Within r2SCAN+rVV10, POBr(100) (space group P212121) is found to have an IP of 6.7 eV.
Ba3Y4O9 (space group R3) was studied in r2SCAN, where its r2SCAN-calculated ε_inf equals 3.90.
Fe2Co (space group P4/mmm) was studied in r2SCAN, where its magnetization M equals 2.4 μB/atom.
Within r2SCAN, Ac2O3 (actinium(III) oxide) (space group P-3m1) is found to have a volume per atom of 18 A^3/atom. As measured, it has a volume of 18.16 Å³/atom (diffraction).
Within r2SCAN, Ga2O3 (gallia) (space group Cmc21) is found to have a G-modulus of 33 GPa and a modulus of elasticity of 85 GPa. Experimentally, Ga2O3 (β, C2/m) has a shear modulus of 88 GPa (298 K, Voigt average of measured single-crystal stiffnesses) and a Young's modulus of 228 GPa (298 K, Voigt average of measured single-crystal stiffnesses).
antiperovskite manganese nickel nitride (space group Pm-3m) was studied in r2SCAN, where its G-modulus equals 85 GPa and its modulus of elasticity equals 212 GPa.
BeGa2GeN4 (space group I-42m) was studied in r2SCAN+rVV10, where its G-modulus equals 129 GPa and its modulus of elasticity equals 319 GPa.
Hg5Zn7S12 (space group I-4) was studied in r2SCANh (remark: without LO-TO splitting), where its highest phonon wavenumber at q = 0 (without LO–TO splitting) equals 333 cm^-1.
GaVO4 (space group C2/m) was studied in r2SCAN+U, where its bulk modulus B0 equals 161 GPa.
Within r2SCAN+U, Er2VO5 (space group Pnma) (remark: 4f levels left out) is found to have a calculated lowest direct bandgap of 1.78 eV.
NaCuPt2O6 (space group Cmmm) was studied in r2SCAN+U (remark: the magnetic order is undecided), where its magnetization M equals 0.2 μB/atom.
Within an optimally tuned hybrid (PBE-based, with a spin-orbit correction), Tl2ReTcS4 (space group P1) is found to have a calculated Eg^dir − Eg (optimally tuned hybrid) of 0.22 eV.
NbV5O15 (space group Cm) was studied in r2SCAN, where its heat of formation equals -2.5 eV/atom.
LaCrO4 (lanthanum chromate(V)) (space group P21/c) was studied in r2SCAN+U, where its volume per atom equals 14 A^3/atom.
CsRbMgGeTe4 (space group I222) was studied in r2SCAN+rVV10, where its heat of formation equals -0.9 eV/atom.
Na2TlW2Mo2O12 (space group P-4m2) was studied in r2SCAN, where its volume per atom equals 12 A^3/atom.